Within rigid-ion Morse (force field), magnesium titanate (C2/c) is found to have a Hill-averaged shear modulus GH of 40.81 GPa, a Hill-averaged Young's modulus of 103.0 GPa, a Poisson's ratio from the Hill-averaged bulk and shear moduli of 0.262, a polycrystalline P-wave velocity of 6.165 km s⁻¹, a transverse wave speed cT in a polycrystalline solid of 3.500 km s⁻¹ and a Debye temperature derived from elastic moduli of 506.3 K. Experimentally, MgTiO3 (R-3) has a Debye temperature of 687 K (from elastic constants, from the density and sound velocities measured by Liebermann). Experimentally, MgTiO3 (ilmenite structure, R-3) has a longitudinal speed of sound of 8.38 km/s (polycrystal) and a transverse speed of sound of 4.49 km/s (polycrystal).
TlFeSe2O8 (P321) was studied in PBE+U, where its net magnetization equals 0.4 μ_B/atom.
GaAlAsSb (R3m) was studied in PBE+D4, where its V/N equals 26 Å3/atom.
Within PBEsol, TiTaW2Co12 (Amm2) (-1.5% biaxial strain parallel to (001)) is found to have a unit cell dimension a of 4.948 angstrom, a b lattice parameter of 6.994 angstrom, a c-axis lattice parameter of 10.14 angstrom, a density of 12.33 g/cm^3, an average nearest-neighbor distance of 2.465 angstrom and a minimum distance from Ti to its nearest neighbors of 2.472 angstrom.
NbNiGe2Si2 (C2) (at 20 gigapascals) was studied in PET-OMAD-S (machine-learned potential), where its V/N equals 13 Å3/atom.
Within PW91, AgAu5AlSn (R3m) is found to have a N(E) within ~0.2 eV of EF of 0.290 states/eV per atom.
Within rVV10, Sc2Ge2Se5 (P-3m1) is found to have a C13 of 22.01 GPa, a C33 of 60.58 GPa and a C44 of 15.01 GPa.
RuV3O8 (Cmmm) (-1.5% uniaxial strain along [001]) was studied in PBE (remark: doubtful), where its V/N equals 10 Å3/atom.
AuPbO2 (P63/mmc) (-0.8% strain applied along the [0001] axis) was studied in PET-MAD-S 1.6 (machine-learned potential), where its V/N equals 18 Å3/atom.
tin antimonide (Pmna) (-1% biaxial strain parallel to (001)) was studied in PBEsol, where its average in-plane stress (σxx + σyy)/2 (tensile > 0) equals -0.622 GPa.
orthorhombic tridymite (silica) (C2221) (+1.5% strain applied along the [100] axis) was studied in PBE, where its unit cell dimension a equals 5.109 angstrom, its b lattice parameter equals 8.902 angstrom, its density equals 2.084 g/cm^3, its average nearest-neighbor distance equals 1.621 angstrom, its minimum distance from Si to its nearest neighbors equals 1.616 angstrom and its maximum first-shell Si–neighbour separation r_max equals 1.627 angstrom. As measured, SiO2 (C2221) has a = 5.034, b = 8.755, c = 8.212 Å (diffraction, on the paper's own axes). As measured, unstrained SiO2 (α-tridymite, C2221) has a density of 2.26 g/cm³.
MoPt2Si3 (Pmc21) (-1% strain applied along the [001] axis) was studied in PBE, where its calculated band-gap energy equals 0.0 eV.
Within rigid-ion Morse (force field), Zn2Al2O5 (P63/mmc) (-3% biaxial strain in the (10-10) plane, other dimensions held) is found to have an energy difference ΔE with respect to the unstrained lattice of 26.65 meV atom⁻¹ and an average in-plane stress (σxx + σyy)/2 (tensile > 0) of -15.20 GPa.
Within PBE, PbZrNSb (P3m1) is found to have a N(E) within ~0.2 eV of EF of 0.449 states/eV per atom and an average Fermi velocity of 7.735 10⁵ m/s.
Within GW (G0W0 from PBE), InAlP2 (P-4m2) (+0.5% strain applied along the [110] axis) is found to have a calculated band-gap energy of 2.2 eV. Experimentally, In0.5Al0.5P (zincblende random alloy, F-43m) has a smallest direct gap of 2.6 eV (film, low-temperature optical absorption).
Y2Sc2GaN5 (R3m) was studied in PBEsol, where its density equals 5.615 g/cm^3, its average nearest-neighbor distance equals 2.274 angstrom, its unit cell dimension a equals 3.262 angstrom, its c-axis lattice parameter equals 39.23 angstrom and its mean distance d_avg of the 6 nearest atoms from the Ga site equals 2.212 angstrom.
RuSi2 (Fm-3m) was studied in LDA, where its N(E) within ~0.2 eV of EF equals 0.733 states/eV per atom and its average Fermi velocity equals 5.723 10⁵ m/s.
Within MACE-MPA-0 (machine-learned potential), TaWAl10 (P312) is found to have a V/N of 15 Å3/atom.
MgZnO2 (Pmmn) (-2% biaxial strain in the (010) plane) was studied in HSE06@PBE, where its calculated direct gap Eg,dir equals 4.915 eV. In the lab, MgZnO2 (alloy, P63mc) shows a band gap of 4.5 eV (film).
SnSi7C8 (R3m) (-1.5% uniaxial deformation along [0001], cell otherwise fixed) was studied in PBE, where its average nearest-neighbor distance equals 1.883 angstrom, its minimum distance from Si to its nearest neighbors equals 1.830 angstrom and its maximum first-shell Si–neighbour separation r_max equals 1.922 angstrom.
Within SevenNet-l3i5+D3(BJ) (machine-learned potential), Ge2S3Se (P3m1) (remark: without LO-TO splitting) is found to have a highest Γ-point phonon frequency of 342 1/cm.
Within PBE, AlNbC2 (R-3m) is found to have a density of 5.666 g/cm^3, an average nearest-neighbor distance of 2.186 angstrom, a unit cell dimension a of 3.124 angstrom, a c-axis lattice parameter of 14.97 angstrom and a mean distance d_avg of the 6 nearest atoms from the Al site of 2.180 angstrom.
Within PBEsol, Ga7As6Sb (I-4m2) (-1.6% biaxial strain parallel to (001)) is found to have an energy difference ΔE with respect to the unstrained lattice of 4.452 meV atom⁻¹ and an average in-plane stress (σxx + σyy)/2 (tensile > 0) of -1.845 GPa.
Within PBEsol, NbMo3O8 (C2/m) is found to have a mean distance d_avg of the 6 nearest atoms from the Mo site of 2.007 angstrom.
Within PBE, Ge5C3 (Amm2) (at 5 GPa) (remark: doubtful) is found to have a unit cell dimension a of 3.281 angstrom and a c-axis lattice parameter of 10.25 angstrom.
Within MACE-MPA-0+D3(BJ) (machine-learned potential), PbAl2ZrO6 (R32) is found to have a formation energy of -2.8 eV/atom.
Within PBE, Pb2SeTe (P2/m) (P4/mmm atomic arrangement) is found to have a V/N of 33 Å3/atom.
Within PET-MAD-S 1.6 (machine-learned potential), KBa6Sc (P-6m2) is found to have a C11 of -23.50 GPa, a C12 of 42.98 GPa, a C13 of 2.77 GPa, a C33 of 20.26 GPa and a C44 of 0.90 GPa.
Within PBE, Zn2PbSn (Pm) (-1% biaxial strain in the (001) plane) is found to have a V/N of 23 Å3/atom.
Within SevenNet-l3i5+D3(BJ) (machine-learned potential), Sc3InAlN5 (Cm) (+2.4% biaxial strain parallel to (100)) is found to have an energy difference ΔE with respect to the unstrained lattice of 15.28 meV atom⁻¹ and an average in-plane stress (σxx + σyy)/2 (tensile > 0) of 8.998 GPa.
BaSr2Sn3O9 (P4/mmm) was studied in r2SCAN, where its density equals 6.577 g/cm^3, its average nearest-neighbor distance equals 2.207 angstrom, its unit cell dimension a equals 4.090 angstrom, its c-axis lattice parameter equals 12.27 angstrom and its mean distance d_avg of the 6 nearest atoms from the Sn site equals 2.045 angstrom.
Within PBEsol, Li8CrO6 (R-3) is found to have a formation energy of -1.9 eV/atom.